We ran SCAN on MnLaSi2 (No. 63) (-2% biaxial strain in the (100) plane) and found that its density of electronic states g(E) within roughly 0.2 eV on either side of the Fermi level is 0.287 states/eV per atom, its spin polarization near the Fermi level is -16.01 % and its largest atomic spin magnetic moment is 2.171 Bohr magnetons. In the lab, unstrained MnLaSi2 (TbFeSi2 type, Cmcm) shows an ordered moment of 2.07 μB (for Mn, neutron diffraction).
When ordered W0.5Mo0.5O3 (No. 35) (+1.5% uniaxial strain along [001]) is calculated with PBEsol, the cell volume per atom is 14.0 Å³/atom.
We ran PBE on Nb2PbSrO6 (No. 123) (+2% biaxial strain in the (001) plane) and found that its cell volume per atom is 13.9 Å³/atom.
When an isolated sheet of PtSSe (-2% biaxial strain in its plane) is calculated with GFN1-xTB (tight binding), the calculated Eg is 1.20 eV.
When a sheet of V2S3Se is calculated with PBE, the net magnetic moment μ is 0.08 Bohr magnetons per atom.
We ran r2SCAN on cubic AlLaO3 (No. 221) (+2.25% shear strain between [001] and [110]) and found that its hole effective mass mh* harmonically averaged over directions is 0.938 mₑ.
We ran GFN1-xTB (tight binding) on Ti5ZrN6 (No. 12) and found that its cell volume per atom is 9.3 Å³/atom.
We ran GFN1-xTB (tight binding) on beta-tin Ge (No. 141) and found that its K0 is 102 GPa. In the lab, Ge (diamond, Fd-3m) shows a bulk modulus of 75 GPa (single crystal, adiabatic).
We ran AM05 on CuMo (No. 129) (remark: doubtful: it includes the strain energy of another functional's geometry) and found that its ΔHf is 0.25 eV per atom.
When WTaO4 (No. 113) (+3% uniaxial strain along [100], other dimensions held) is calculated with PBE, the density of electronic states g(E) within roughly 0.4 eV on either side of the Fermi level is 0.373 states/eV per atom.
We ran PBE on Pd2BaCSe (No. 99) (remark: doubtful: it includes the strain energy of another functional's geometry) and found that its ΔHf is -0.16 eV per atom.
When TaZrSi2 (No. 47) is calculated with r2SCAN, the density of electronic states g(E) within roughly 0.2 eV on either side of the Fermi level is 0.487 states/eV per atom.
When Zr2P3I3 (Pm) is calculated with LDA, the density of electronic states g(E) within roughly 0.2 eV on either side of the Fermi level is 0.210 states/eV per atom.
We ran PBE+D3(BJ) on W3MoSe4Te4 (Pmm2) (-1% uniaxial strain along [001]) and found that its cell volume per atom is 22.0 Å³/atom.
We ran PBE on a sheet of LuTe3 (on the lattice of YTe3) and found that its mean nearest-neighbour distance is 3.095 Å, its distance between the outermost atomic planes is 8.951 Å and its Lu-site bond length averaged over the 9 nearest neighbours is 3.228 Å.
When ordered Sn0.5Ge0.25Si0.25 (No. 115) is calculated with PBE+D3(BJ), the K0 is 50 GPa.
We ran r2SCAN on CrO (No. 131) (-1.6% biaxial strain in the (001) plane) and found that its net magnetic moment μ is 0.00 Bohr magnetons per atom.
When PbRb2Cl6 (No. 225) is calculated with PET-OMAD-S (machine-learned potential), the cell volume per atom is 29.5 Å³/atom. Experimentally, PbRb2Cl6 (Fm-3m) has a volume of 29.43 Å³/atom (diffraction).
We ran PBE on NbRbF3 (No. 221) (at 12 GPa) and found that its cell volume per atom is 14.7 Å³/atom.
We ran r2SCAN on WMoP2I2 (P-6m2) and found that its density of electronic states g(E) within roughly 0.2 eV on either side of the Fermi level is 0.683 states/eV per atom.
When GaTi2 (No. 194) is calculated with PBEsol, the cell volume per atom is 15.6 Å³/atom. When it is measured, the volume is 16.15 Å³/atom (diffraction).
We ran WC on AlInScN3 (No. 156) (+1% biaxial strain in the (0001) plane) and found that its cell volume per atom is 10.9 Å³/atom.
We ran PBE on ordered Ta0.375Nb0.625N (No. 156) (+1.5% uniaxial strain along [0001], other dimensions held) and found that its calculated Eg is 0.00 eV.
We ran PET-OMAD-S (machine-learned potential) on Hg2Cd4SSe5 (No. 156) (remark: without LO-TO splitting) and found that its highest Γ-point phonon frequency is 252 1/cm.